Calculated properties

IrRuBaAs2, thin film exposing the (100) face, approximately 8 Å thick, with Cu on the outermost Ru sites; HSE06; calculated band gap: 0.00 eV
Ni2TaHf3 in No. 42; HSE06; calculated band gap: 0.00 eV
GaSnBi in I4mm, (110) surface, 12.2 Å film; r2SCAN; calculated band gap: 0.00 eV
AgGaTe2 in R3m, (11-20) surface, 4.4 Å film; HSE06; calculated band gap: 2.63 eV [measured: bulk AgGaTe2 (I-42d): band gap = 1.32 eV]
RhHf5Sb2 in No. 140; r2SCAN+D3(BJ); calculated band gap: 0.00 eV
Sr4GaBi in C2/c; HSE06; calculated band gap: 0.00 eV
CdSbSe2I in No. 12; r2SCAN; calculated band gap: 1.40 eV
ZnIrSr2 in No. 160, (11-20) surface plane, 6.5 Å thick; HSE06; calculated band gap: 0.00 eV
NbAsO5 in P4/n, (100) surface, 16.5 Å film; HSE06; calculated band gap: 4.08 eV
Zn3S2Se in Cmc21, (110) surface, 7.6 Å film; r2SCAN+SOC; calculated band gap: 3.00 eV
Cu4PdAg3Hf4 in No. 107; HSE06; calculated band gap: 0.00 eV
Po in No. 166, (10-10) surface plane, 12.4 Å thick; HSE12; calculated band gap: 0.00 eV [measured: bulk Po (β, simple rhombohedral, R-3m): band gap = 0 eV (metallic, no gap)]